{"formula": "palladium (Pd)", "sg": "Fm3̄m, no. 225", "case": "substitutional Cu dopant (Cu(Pd)), doped with 3.7% copper", "xc": "r²SCAN", "remark": "doubtful", "electronic density of states near the Fermi level (within about 0.4 eV) [states/eV per atom]": 1.457}
{"formula": "MgCdZnTe3", "sg": "P3m1", "xc": "PBE+D3", "calculated minimum direct band gap [eV]": 0.903}
{"formula": "Sc4InN5", "sg": "C2/m", "xc": "GGA-PBEsol", "enthalpy of formation [eV/atom]": -1.6}
{"formula": "RuNiAl₃", "sg": "I4mm, no. 107", "xc": "GGA-PBEsol", "electronic density of states near the Fermi level (within about 0.4 eV) [states/eV per atom]": 0.282}
{"formula": "Pt₄NiPdSi₃", "sg": "Pm, no. 6", "xc": "PET-OMat-S (machine-learned potential)", "incompressibility [GPa]": 185}
{"formula": "(110) Cr₃Te₄ surface", "sg": "C2/m, no. 12", "case": "7.5 Å thick film", "xc": "GGA-PBEsol", "surface formation energy [J/m^2]": 0.6}
{"formula": "RhAuPb4", "sg": "I422", "xc": "GGA-PBEsol", "cell length a [Å]": 6.955, "c [Å]": 5.770, "ρ [g/cm³]": 13.43, "average nearest-neighbor distance ⟨d_NN⟩ [Å]": 2.951, "shortest interatomic contact [Å]": 2.885}
{"formula": "Co3PtPd8Ni4", "sg": "R3m", "xc": "EAM (force field)", "second-order elastic constant C44 [GPa]": 51.14, "ω_max(Γ) of the simulation cell [cm⁻¹]": 270.8}
{"formula": "Si₄Ge₃C", "sg": "P4̄3m, no. 215", "case": "neutral Si monovacancy (V(Si)), 32 atoms per supercell, pure elements as reference", "xc": "DFT-LDA", "ΔE_f [eV]": 1.5}
{"formula": "SnSiO4", "sg": "C2221", "xc": "GGA-PBE", "cell length a [Å]": 7.422, "length of lattice vector b [Å]": 7.430, "c [Å]": 7.563, "ρ [g/cm³]": 3.357, "average nearest-neighbor distance ⟨d_NN⟩ [Å]": 1.693, "shortest interatomic contact [Å]": 1.639}
{"formula": "(110) B1 common salt surface", "case": "7.9 Å thick film", "xc": "HSE06@PBE", "conduction band minimum below the vacuum level [eV]": 1.7, "experiment": "NaCl (Fm-3m): electron affinity = 0.5 eV (single crystal, from Ag vacuum threshold minus Ag contact barrier, internal photoemission threshold)"}
{"formula": "LiBiO3", "sg": "R-3", "xc": "PBE+D3(BJ)", "directionally averaged hole effective mass (harmonic mean) [mₑ]": 3.419}
{"formula": "Cs2HF", "sg": "R-3m", "case": "(11-20) surface, 4.4 Å film", "xc": "HSE06@PBE", "calculated minimum direct band gap [eV]": 3.200}
{"formula": "1T-titanium(IV) selenide", "case": "Bi substitutional on Ti (Bi(Ti)), 1-in-9 replacement", "xc": "rVV10", "substitution energy E_sub [eV]": 3.4}
{"formula": "(0001) rh-diindium trioxide surface", "case": "4.9 Å thick film", "xc": "PBE0@PBE", "valence band maximum below the vacuum level [eV]": 7.2, "experiment": "In2O3 (Ia-3): ionisation energy = 8.15 eV"}
{"formula": "PtPdF8", "sg": "C2", "xc": "HSE06@PBE", "calculated band gap [eV]": 2.3}
{"formula": "ZrTiTe4", "sg": "P2/m", "case": "sheet, 2 layers", "xc": "DFT-LDA", "cleaving energy [J/m^2]": 0.3}
{"formula": "ZrTa₂C₃", "sg": "P3̄m1, no. 164", "xc": "r²SCAN", "electronic density of states near the Fermi level (within about 0.2 eV) [states/eV per atom]": 0.272}
{"formula": "Sn₂InSbSe₅", "sg": "Cm, no. 8", "xc": "GGA-PBEsol", "electronic density of states near the Fermi level (within about 0.4 eV) [states/eV per atom]": 0.271, "mixing enthalpy with respect to Cm Sn₂Sb₂Se₅ and Cm Sn₂In₂Se₅ [meV/atom]": 6.904}
{"formula": "Ga7As3PSb3", "sg": "P1", "case": "Si substituting for Ga (site 4 of 7), 1 in 14", "xc": "GGA-PBE", "cell length a [Å]": 7.247, "length of lattice vector b [Å]": 7.229, "c [Å]": 7.286, "average distance from the impurity site to the 4 nearest atoms [Å]": 2.512, "relative change in mean atomic volume [%]": 0.960}
{"formula": "(0001) D019 Mg₃Cd surface", "case": "10.1 Å thick film", "xc": "r²SCAN", "work function φ [eV]": 3.9}
{"formula": "α-trisilicon tetranitride", "case": "C substitutional on N (C(N)) (site 3 of 4), 1-in-16 replacement", "xc": "HSE06@PBE", "calculated width of the largest electronic gap close to E_F [eV]": 3.285, "calculated electronic gap between occupied and empty levels [eV]": 2.014, "total magnetization of the cell [μB]": 1, "maximum atom-resolved spin moment [μB]": 0.231, "experiment": "undoped Si3N4 (P31c): optical gap = 5.6 eV (powder, diffuse reflectance edge)"}
{"formula": "Hf₃TiN₂", "sg": "Cc, no. 9", "case": "Bi substitutional on Ti (Bi(Ti)), 1-in-6 replacement", "xc": "GGA-PBE", "electronic density of states near the Fermi level (within about 0.4 eV) [states/eV per atom]": 0.530}
{"formula": "(101) LuBa₂Cu₃O₆ surface", "sg": "P4/mmm, no. 123", "case": "3.6 Å thick film", "xc": "r²SCAN+D4", "calculated band gap [eV]": 0.0}
{"formula": "(110) SnGeTe₂ surface", "sg": "P4/mmm, no. 123", "case": "12.2 Å thick film", "xc": "r²SCAN", "conduction band minimum below the vacuum level [eV]": 3.8}
{"formula": "MgZnI4", "sg": "P2/m", "case": "sheet, 1 layer", "xc": "rev-vdW-DF2", "valence band maximum below the vacuum level [eV]": 6.4}
{"formula": "Au2O3", "sg": "Fdd2", "case": "(010) surface, 12.8 Å film", "xc": "GGA-PBEsol", "surface formation energy [J/m^2]": 1.3}
{"formula": "WMoN₂", "sg": "Pmm2, no. 25", "case": "S substitutional on N (S(N)) (next to 4 Mo and 2 W), doped with 6.25% sulfur", "xc": "GGA-PBE", "cell length a [Å]": 2.899, "length of lattice vector b [Å]": 2.898, "c [Å]": 5.038, "average distance from the impurity site to the 6 nearest atoms [Å]": 2.346, "relative change in mean atomic volume [%]": 2.755}
{"formula": "SnSiGe₂", "sg": "P1, no. 1", "case": "neutral Sn monovacancy (V(Sn)) (site 3 of 3), 24 atoms per supercell, pure elements as reference", "xc": "LAK", "remark": "doubtful: it includes the strain energy of another functional's geometry", "ΔE_f [eV]": 2.6}
{"formula": "IrPdGe", "sg": "P4/nmm, no. 129", "xc": "SevenNet-l3i5 (machine-learned potential)", "min. optical phonon freq. at Γ (imag. as negative) [cm⁻¹]": 54.32}
{"formula": "(110) RuCoAl₂ surface", "sg": "P4/mmm, no. 123", "case": "8.2 Å thick film", "xc": "GGA-PBEsol", "surface formation energy [J/m^2]": 2.5}
{"formula": "Sn3N4", "sg": "I41/amd", "case": "Sb substituting for Sn (4-fold site), 1 in 12", "xc": "PBEsol+D3(BJ)", "calculated electronic gap between occupied and empty levels [eV]": 0.000}